DFT results

r2SCAN+rVV10 shifted to the HSE06 gap run on triclinic C8H7CuIN3 (space group P-1) finished: calculated blueshift of the absorption onset from the bandgap = 0.05 eV, E_onset (direct absorption, α = 10/μm) = 2.93 eV, 589 nm absorption coefficient due to k-conserving transitions = 0.00 per μm, photovoltaic efficiency limit of a 0.5 μm film from direct optical transitions = 9.1 %
r2SCAN+U+rVV10 run on orthorhombic TiOCl (space group Pmmn) finished: band gap pressure coefficient = -7.0 meV/GPa, calculated V(dE_g/dV) = 0.21 eV, calculated direct-gap volume deformation potential aV = 0.38 eV, volume dependence of the magnetic moment, ∂ln m/∂ln V = 0.07, bulk modulus = 29.9 GPa [experiment: bulk modulus 31 GPa (orthorhombic layered oxyhalide, ambient-pressure phase, 300 K, synchrotron x-ray powder diffraction)]
r2SCAN run on Hf2MoSi2 (space group P4/mbm) finished: dNN(Si–Si) = 2.40 angstrom, nearest-neighbour bond length d(Mo–Si) = 2.62 angstrom, nearest-neighbour bond length d(Hf–Si) = 2.64 angstrom
r2SCAN+rVV10 run on hexagonal NaAuTe (space group P63/mmc) finished: nearest-neighbour bond length d(Au–Te) = 2.69 angstrom, nearest-neighbour bond length d(Na–Au) = 3.38 angstrom
r2SCAN+rVV10 run on monoclinic Bi(AsF6)F2 (space group P21/m) finished: As quadrupolar coupling constant CQ (absolute value) = 37.7 MHz, maximum arsenic nuclear quadrupole resonance (NQR) frequency = 19.8 MHz
r2SCAN run on hexagonal HoCuPb (space group P63/mmc) finished: shear modulus of elasticity = 41.8 GPa, Young's modulus of elasticity = 106 GPa, Poisson's coefficient ν = 0.27, crystal density = 10.9 g cm⁻³, bulk modulus = 73.3 GPa, A^U = 0.37
r2SCAN+rVV10 shifted to the HSE06 gap run on CdIn2Te4 (space group I-42m) finished: real part of the refractive index at 589 nm with the electric field perpendicular to c = 3.36, real part of the refractive index for E ∥ c at 589 nm = 3.44
r2SCAN+rVV10 run on monoclinic Cs2Ag2Ni(SCN)6·2H2O (space group P21/c) finished: calculated direct band gap = 2.67 eV